Computed values

Formula	Space group	Case	Functional	Result	expt.
epsilon-FeSi	-	-	DFT (PBEsol)	shear modulus (Hill average) 152.7 GPa; Young's modulus (Hill average) 378.0 GPa; elastic constant C11 422.9 GPa; elastic constant C12 149.0 GPa; elastic constant C44 164.1 GPa; Poisson's ratio (Hill average) 0.238	shear modulus 116.5 GPa (ultrasonic interferometry with synchrotron X-rays), Young's modulus 310 GPa, C11 316.7 GPa (single crystal, 300 K), C12 112.9 GPa (single crystal, 292.8 K, ultrasonic pulse-echo), C44 125.2 GPa (single crystal, 300 K)
Ga1 In2 N3	Immm, no. 71	-	PET-OMat-S+D3(BJ) (machine-learned potential)	energy of formation 0.07 eV/atom	-
MoP	P-6m2	-0.8% uniaxial strain along [0001]	PW91	volume 14.7 Å³/atom	unstrained MoP (P-6m2): volume 14.35 Å³/atom (diffraction)
Ga1 P1	-	at 1.5 GPa	vdW-DF2	hole mass (harmonic mean over directions) 0.215 m_e	Ga1 P1 (F-43m) at ambient pressure: hole mass 0.67 m_e (300 K)